DFT results

## tetragonal YOCl (space group No. 129), applied [001]–[100] shear of +1.12%
DFT-LDA results
calculated band gap Eg: 4.71 eV

## orthorhombic ScCoGe (space group No. 62)
GGA-PBE results
magnetic moment per atom: 0.00 Bohr magnetons per atom

## trigonal GeSi₄C₄Sn (space group No. 156)
r²SCAN results
lattice parameter a: 3.307 Å
c-axis length: 13.94 Å
crystal density: 4.424 g/cm³
average nearest-neighbour interatomic distance: 1.938 Å

## tetragonal InB₂AlN₄ (space group No. 115)
MACE-MPA-0 (machine-learned potential) results
formation energy: -0.51 eV atom⁻¹

## trigonal ScIn₂GaN₄ (space group No. 156), biaxial ε∥ = -2.4%, (0001) plane
GGA-PBE results
volume: 14.2 Å³ per atom

## trigonal Nb₄BCS₂ (space group No. 164)
SevenNet-0 (machine-learned potential) results
formation energy: -0.86 eV atom⁻¹

## rhombohedral FeCo (space group No. 166)
GGA-PBEsol results
crystal density: 8.924 g/cm³
average nearest-neighbour interatomic distance: 2.471 Å
lattice parameter a: 2.472 Å
c-axis length: 12.10 Å
average distance from the Co site to its 12 nearest neighbors: 2.472 Å
lab value: FeCo (wairauite, Pm-3m): density 8.2 g/cm³

## cubic Sb₂Ti₂O₇ (space group No. 227), at the lattice parameters of Sb₂Sn₂O₇
GGA-PBEsol results
effective mass of electrons: 0.68 m0

## β-GaSe, biaxial ε∥ = +1.6%, (0001) plane
PET-OMat-S+D3(BJ) (machine-learned potential) results
volume: 25.2 Å³ per atom
lab value: unstrained GaSe (P63/mmc): volume 24.13 Å³/atom (diffraction)

## SiSn (space group F-43m)
GGA-PBE results
crystal density: 4.362 g/cm³
average nearest-neighbour interatomic distance: 2.628 Å
lattice parameter a: 6.069 Å
smallest separation between any tin atom and another atom: 2.628 Å

## In2GaSb3 (space group Imm2)
GGA-PBEsol results
Voigt–Reuss–Hill shear modulus: 23.44 GPa
modulus of elasticity (Hill average): 59.98 GPa
ν_VRH: 0.279
Vickers hardness HV from an empirical formula: 3.540 GPa
longitudinal sound velocity vl (polycrystalline): 3.677 km/s
polycrystalline transverse sound velocity: 2.035 km/s

## tetragonal InAlP₂ (space group No. 115), +1% [001] uniaxial strain, lateral dimensions fixed
GGA-PBEsol results
average nearest-neighbour interatomic distance: 2.428 Å
minimum distance from Al to its nearest neighbors: 2.393 Å
longest Al bond length in the first coordination shell: 2.393 Å

## tetragonal LaAgSb₂ (space group No. 129)
r²SCAN results
remark: doubtful: it includes the strain energy of another functional's geometry
formation energy: -0.84 eV atom⁻¹

## TaNbCN (space group P3m1), -0.5% uniaxial strain along [1-100]
GGA-PBE results
volume: 11.2 Å³ per atom

## tetragonal Sc₃In₂N₅ (space group No. 139)
PET-OMat-S (machine-learned potential) results
c44: 127.6 GPa
ν_VRH: 0.236
longitudinal sound velocity vl (polycrystalline): 7.501 km/s
polycrystalline transverse sound velocity: 4.411 km/s
elastic-constant Debye temperature TD: 633.1 K

## monoclinic AgAsO₃ (space group No. 15), applied [100]–[010] shear of +5.4%
rVV10 results
remark: doubtful: it includes the strain energy of another functional's geometry
strain energy: 0.960 meV per atom

## rhombohedral BiMnNi₂O₆ (space group No. 146)
PBE+U results
magnetic moment per atom: 0.20 Bohr magnetons per atom

## monoclinic GeSiO₄ (space group No. 4), biaxial ε∥ = -3.6%, (100) plane
GGA-PBE results
remark: doubtful
average nearest-neighbour interatomic distance: 1.685 Å
minimum distance from Ge to its nearest neighbors: 1.767 Å
longest Ge bond length in the first coordination shell: 1.780 Å
strain perpendicular to the (100) plane: 0.680 %

## trigonal SnSi₃C₄ (space group No. 156)
GFN1-xTB (tight binding) results
Voigt–Reuss–Hill shear modulus: 118.8 GPa
modulus of elasticity (Hill average): 297.1 GPa
c11: 394.8 GPa
c12: 128.6 GPa
c13: 80.74 GPa

## AgCuIn4 (space group I422), -1% biaxial strain in the (110) plane
GGA-PBEsol results
DOS near EF (about ±0.2 eV): 0.374 states/eV per atom
mean in-plane normal stress in the tension-positive convention: -0.712 GPa

## tetragonal ScTaO₄ (space group No. 119)
GGA-PBE results
crystal density: 5.943 g/cm³
average nearest-neighbour interatomic distance: 2.006 Å
lattice parameter a: 3.954 Å
c-axis length: 10.36 Å
average distance from the Sc site to its 4 nearest neighbors: 2.067 Å

## orthorhombic FeCoPtMn (space group No. 47)
WC results
remark: not the ground state
magnetic moment per atom: 1.02 Bohr magnetons per atom

## orthorhombic TiSi₂O₆ (space group No. 21), biaxial ε∥ = +1.5%, (001) plane
GGA-PBEsol results
calculated band gap Eg: 4.18 eV

## monoclinic WTi₃S₃Se₅ (space group No. 6), at the lattice parameters of WMo₃S₃Se₅
r2SCAN+rVV10 results
calculated band gap Eg: 0.00 eV

## tetragonal Ca₂TiRuO₆ (space group No. 123)
SevenNet-0 (machine-learned potential) results
c44: 61.16 GPa
ν_VRH: 0.326
longitudinal sound velocity vl (polycrystalline): 7.718 km/s
polycrystalline transverse sound velocity: 3.918 km/s
elastic-constant Debye temperature TD: 572.4 K

## tetragonal Hg₂ClI (space group No. 107), +3% [110] uniaxial strain, lateral dimensions fixed
HSE06@PBE results
calculated band gap Eg: 2.63 eV

## wurtzite AlSb
GGA-PBE results
remark: doubtful
static εr: 13.1
lab value: AlSb (F-43m): static permittivity 12.04

## SnPbSSe, 2D form
GGA-PBEsol results
remark: without LO-TO splitting
highest phonon wavenumber at q = 0 (without LO–TO splitting): 262 cm⁻¹

## beta-SiC, biaxial ε∥ = +1%, (111) plane
rSCAN results
strain energy: 3.467 meV per atom
mean in-plane normal stress in the tension-positive convention: 5.990 GPa

## VTe₂, 2D form, at the lattice parameters of WTe₂
GGA-PBE results
maximum spin magnetic moment on a single atom: 1.010 μB

## monoclinic SnSiS₂Se₂ (space group No. 5), biaxial ε∥ = +1.5%, (001) plane
GGA-PBEsol results
volume: 26.9 Å³ per atom

## orthorhombic TaNbN₂ (space group No. 40), biaxial ε∥ = -1.6%, (100) plane
MACE-MPA-0 (machine-learned potential) results
strain energy: 14.22 meV per atom
mean in-plane normal stress in the tension-positive convention: -13.32 GPa